- Nb3B3C (space group Cmcm, No. 63): r²SCAN+rVV10 volume per atom 10.4 Å^3/atom [observed: volume = 10.47 Å³/atom (diffraction)]
- ordered CaTe0.25Se0.75 (space group R3m, No. 160): r²SCAN+rVV10 shear modulus 4 GPa, Young's modulus E 11 GPa
- Rb2InGe4As7 (space group Cm): r2SCAN volumetric mass density 4.58 g/cm3, energy relative to competing phases 0 meV atom⁻¹, cohesive energy (E_coh) 3.13 eV per atom
- YSb3Se6 (space group P2_1/m, No. 11): r²SCAN+rVV10, harmonic lowest Γ-point optical phonon frequency (r2SCAN, negative if imaginary) 21 1/cm, max. phonon frequency at q = 0 (r2SCAN, without NAC) 219 1/cm, softest cell-doubling zone-boundary phonon in r2SCAN (imaginary frequencies given as negative) 13 1/cm, softest unstable phonon frequency calculated with the r2SCAN functional (negative, or 0 if there is none) 0 1/cm, highest frequency in the r²SCAN phonon dispersion 226 1/cm, centre of gravity of the r²SCAN vibrational density of states 120 1/cm
- TiAl4O8 (space group C2/m, No. 12): r2SCAN largest eigenvalue of κ_lat (r2SCAN, phonon BTE, T = 600 K) 14.28 W/m-K
- Zr3O (space group R-3c, No. 167), wavelength: 555, thickness: 200: PBEsol lowest principal plasma energy 1.78 eV, plasma frequency anisotropy ω_p,mid/ω_p,max along the principal axes 0.66, optical reflectivity at a wavelength of 555 nm 57 %, −ε_1/ε_2 at 555 nm 0.02, lightness L* 79.9, CIELAB a* 0.00
- TlBe2Zr2 (space group Cmmm, No. 65): r2SCAN volumetric mass density 7.89 g/cm3, energy relative to competing phases -37 meV atom⁻¹, cohesive energy (E_coh) 4.48 eV per atom, D(E_F) 0.47 per eV per atom
- NiSm3Si2 (space group Pnma, No. 62): r2SCAN volume per atom 23.2 Å^3/atom
- ScSmO3 (space group Pnma, No. 62): PBE0 electronic dielectric constant 4.17, wavenumber of the lowest optical phonon at the Γ point 88 1/cm, frequency of the highest optical mode at the Γ point (LO–TO splitting included) 684 1/cm, birefringence in the static limit 0.55, wavenumber of the lowest infrared-active vibration 103 1/cm
- NdKO2 (space group R-3m, No. 166): r2SCAN largest eigenvalue of κ_lat (r2SCAN, phonon BTE, T = 300 K) 8.16 W/m-K
- CrLaSe3 (space group Pnma, No. 62): r2SCAN phonon mean free path at 50% cumulative lattice thermal conductivity at room temperature (BTE, r2SCAN) 19.9 nm, r2SCAN BTE 4ph share of heat-carrying phonon scattering at room temperature 7.0 %
- Ga4LiNa3Si8O24 (space group P2, No. 3): HSE06 calculated bandgap 6.41 eV
- epsilon-Ti2N (space group P4_2/mnm, No. 136): r2SCAN r2SCAN plasma frequency 3.95 eV, line resistivity at 8 nm linewidth and 300 K (square cross-section, r2SCAN) 18.5 μΩ-cm, r2SCAN electron-phonon resistivity at 77 K in the Ziman approximation 1.46 μΩ-cm, electron transport lifetime τ_tr at room temperature (Drude model, r2SCAN) 13.7 fs, r2SCAN phonon-limited TCR at room temperature 0.451 % per K, ρ_max/ρ_min over crystal directions 2.91
- Zr4NiRu3 (space group Im-3m), gap: HSE06, wavelength: 365, period: 100, width: 30, height: 150: r²SCAN, with independent particles refractive index n of the film at 365 nm 3.62, Im(ñ) of the film at 365 nm 2.97
- Mg2OSe (space group Pmmn), (001) surface: r2SCAN γ_surf 0.47 J/m2
- TaYB4 (space group Pbam, No. 55): r²SCAN, for the best-conducting or the mean polarisation (remark: above a zero of ε1 at 0.96 eV that is too damped to count) energy of the first plasmon for the polarisation of highest conductivity or averaged over polarisations 19.56 eV
- CuCa2O3 (space group Immm, No. 71): r²SCAN with the gap of HSE06, with independent particles Im(ñ) of the film at 193 nm 0.58, refractive index n of the film at 193 nm 2.31, thickness for OD 3 at 193 nm 180 nm
- Al6Ga2Co (space group P-62m, No. 189): r²SCAN, for the best-conducting or the mean polarisation energy of the first plasmon for the polarisation of highest conductivity or averaged over polarisations 16.38 eV
- CoAsS (space group P2_13, No. 198): r2SCAN calculated bandgap 1.13 eV [observed: CoAsS (cobaltite, Pca21): band gap = 0.6 eV (298 K)]
- SnGaLa (space group Cmcm, No. 63): r²SCAN, from the optical spectrum Drude plasma energy ħω_p 4.27 eV
- AgPN2 (space group I-42d), temperature: 300: Boltzmann equation in r²SCAN+rVV10 average lattice thermal conductivity at room temperature from the Boltzmann transport equation with r2SCAN 17.08 W/m-K, smallest principal value of the lattice thermal conductivity tensor at room temperature from the Boltzmann transport equation with r²SCAN 16.58 W/m-K, lattice thermal conductivity anisotropy ratio κ_max/κ_min at room temperature (BTE, r2SCAN) 1.05, r2SCAN Boltzmann-equation mean phonon linewidth relative to frequency at room temperature 1.50 %, ratio of coherence conductivity κ_c to total lattice thermal conductivity κ_L at room temperature (BTE with the r2SCAN functional) 2.00 %
- Gd(CN2)F (space group Cmcm): r2SCAN volume per atom 12.1 Å^3/atom
- CdCu2SiTe2Se2 (space group Fmm2, No. 42): AMSET without the carriers' screening of phonons (r²SCAN's bands fitted to HSE06's, with spin-orbit coupling) μ_e (AMSET, 600 K) 179 cm²/Vs, Seebeck coefficient calculated with AMSET at 600 K and an electron concentration of 10¹⁹ cm⁻³ -233 uV/K, electron drift mobility along the second-best axis at T = 600 K from AMSET 164 cm²/Vs, electron POP scattering rate at 600 K (undoped crystal) 44.1 per ps, polar optical phonon (POP) fraction of intrinsic electron scattering at 600 K 91 %, electrical conductivity at an electron concentration of 10¹⁹ cm⁻³ and 600 K (AMSET) 208 S/cm
- Ag3TaSe4 (space group P-43m): r2SCAN electronic dielectric constant 5.17